DFT results

SnCdS2, sheet, on the lattice of SnCdSe2 by DFT-PBE → calculated band gap 1.5 eV
Pb3Ti2SnO9 (Cm), -1% uniaxial strain along [001] by DFT-PBE → longest Ti–neighbour distance in the first coordination sphere 1.742 Å, average strain perpendicular to the loading direction 0.139 %
orthorhombic Mo2C, +1.5% uniaxial strain along [100] by PET-MAD-S 1.6 (machine-learned potential) → volume per atom 12 Å³/atom
CuGaI4 (P2/m) by r2SCAN+D3(BJ) → volume per atom 31 Å³/atom; vs measured: CuGaI4 (I-4): volume = 35.91 Å³/atom (diffraction)
TiTe2, free-standing 2D crystal, +2.4% biaxial strain in its plane by DFT-PBEsol → electronic DOS in a window of about ±0.2 eV centered on the Fermi energy 0.446 states/eV per atom
FeNiO3 (R-3), -1% biaxial strain in the (10-10) plane by DFT-PBE → volume per atom 9 Å³/atom
Li6NBr3 (I4/m), -4.5% uniaxial strain along [100] by DFT (r2SCAN) → CBM effective mass 0.36 mₑ
Sc2AgSnN4 (P-6m2) by PET-MAD-S 1.6 (machine-learned potential) → Hill-averaged shear modulus GH 44.86 GPa, VRH-averaged elastic modulus E 122.6 GPa, elastic modulus C11 196.6 GPa, elastic modulus C12 148.3 GPa, elastic modulus C13 112.4 GPa, elastic modulus C33 233.5 GPa
Mg2CrMoO8 (Amm2), -2.25% uniaxial strain along [100], other dimensions held by hybrid DFT (HSE06) (remark: doubtful: the run may have ended in a false, metastable or unconverged electronic or spin state) → calculated band gap 3.9 eV
SiO2 (C2221), +2% uniaxial strain along [001] by HSE06@PBE → calculated band gap 7.4 eV; vs measured: unstrained SiO2 (quartz, P3121): band gap = 9.0 eV (approximate)
AuScO2 (P63/mmc), +3% biaxial strain in the (0001) plane by revPBE → orientationally averaged effective hole mass (harmonic average) 0.922 mₑ, E(ε) − E(0) 15.53 meV atom⁻¹, average in-plane stress (σxx + σyy)/2 (tensile > 0) 5.429 GPa
TiW (P21/m), +0.5% biaxial strain in the (001) plane by LDA (VWN) → electronic DOS in a window of about ±0.2 eV centered on the Fermi energy 1.197 states/eV per atom, average electron speed at the Fermi level 3.336 10⁵ m/s
RuCo3Si8 (Cmmm), -0.75% biaxial strain in the (001) plane by GFN1-xTB (tight binding) → volume per atom 14 Å³/atom
Rb4TiPtH12 (P-3m1) by PET-MAD-S 1.6+D3(BJ) (machine-learned potential) → lowest zone-centre optic mode frequency (negative when imaginary) 50.59 1/cm
ZrSnCl8 (P2) by DFT (LDA) (remark: doubtful: it includes the strain energy of another functional's geometry) → enthalpy of formation -1.6 eV/atom
KY2AgO4 (C2/m), -2.4% biaxial strain in the (010) plane by HSE06@PBE → calculated direct band gap 4.239 eV